First-principles data

We ran HSE06@PBE on In3Ga2P5 (C2) and found that its computed lowest direct bandgap is 1.714 eV.

We ran r2SCAN+SOC on BaAs2P (C2/m) and found that its computed lowest direct bandgap is 1.111 eV.

When a (10-11) slab of HfPt2O6 (P-31m) (12.5 Å film) is calculated with HISS, the computed lowest direct bandgap is 2.612 eV.

We ran HSE06 on a (100) slab of BaAgSF (P4/nmm) (16.8 Å film) and found that its computed lowest direct bandgap is 2.371 eV.

We ran HSE12 on a sheet of BiSeI (P21/m) (3 layers) and found that its computed lowest direct bandgap is 2.539 eV. In experiments on BiSeI (Pnma), the smallest direct gap is 1.39 eV (film, room-temperature photoluminescence peak).

When FeAsTe (P21/c) is calculated with N12-SX, the computed lowest direct bandgap is 1.601 eV.

We ran HSE06 on a (010) slab of AgZnInTe3 (Cm) (8.9 Å film) and found that its computed lowest direct bandgap is 2.035 eV.

When the (110) surface of PbPo (Fm-3m) (13.9 Å film) is calculated with PBEsol, the computed lowest direct bandgap is 0.510 eV.

We ran HSE06 on a (100)-oriented slab of Fr4OCl2 (about 14 Å thick (on the ordered crystal's own axes), with Cs for the outermost Fr) and found that its computed lowest direct bandgap is 1.407 eV.

We ran HISS on the (100) surface of CdZn2SSe2 (I-4m2) (8.0 Å film) and found that its computed lowest direct bandgap is 2.967 eV.

We ran PBEsol on a (100) slab of In4SnTe5 (I4/mmm) (4.4 Å film) and found that its computed lowest direct bandgap is 0.662 eV.

We ran HSEsol on a sheet of LaH2I (R-3m) (2 layers) and found that its computed lowest direct bandgap is 3.322 eV and its reciprocal of the direction-averaged inverse hole effective mass is 0.738 m₀.

When Rb2MoO2S2 (C2/c) is calculated with sX-LDA, the computed lowest direct bandgap is 2.928 eV.

We ran HISS on a (010) slab of SrCa5Se6 (C2/m) (6.3 Å film) and found that its computed lowest direct bandgap is 2.179 eV.

We ran HSEsol on a freestanding sheet of ReSTe (P-1) (1 layer) and found that its computed lowest direct bandgap is 1.665 eV.

When ScSH (P-6m2) is calculated with WC, the computed lowest direct bandgap is 0.772 eV.

We ran HSE06 on HgN2 (C2/m) and found that its computed lowest direct bandgap is 1.505 eV and its reciprocal of the direction-averaged inverse hole effective mass is 0.428 m₀.

We ran HSEsol on Sc2S2BrI (Pmm2) and found that its computed lowest direct bandgap is 2.756 eV.

We ran HISS on a (110) slab of K2NaIrH6 (Fm-3m) (8.5 Å film) and found that its computed lowest direct bandgap is 3.590 eV.

We ran HSE06+D3 on a freestanding sheet of HfP2O6F2 (P-3m1) (2 layers) and found that its computed lowest direct bandgap is 6.784 eV.

We ran HSE06 on SrLaAgSe3 (P21/m) and found that its computed lowest direct bandgap is 1.968 eV.

We ran HSE06 on a (001) slab of NaIn2I3 (Immm) (21.5 Å film) and found that its computed lowest direct bandgap is 2.406 eV.

When a (110) slab of Sr2AuBi (Fm-3m) (11.1 Å film) is calculated with HSE06, the computed lowest direct bandgap is 0.784 eV.

We ran HSEsol on a (11-20)-oriented slab of Y2CF2 (about 7 Å thick (on the ordered crystal's own axes), with Bi for the outermost Y) and found that its computed lowest direct bandgap is 1.520 eV.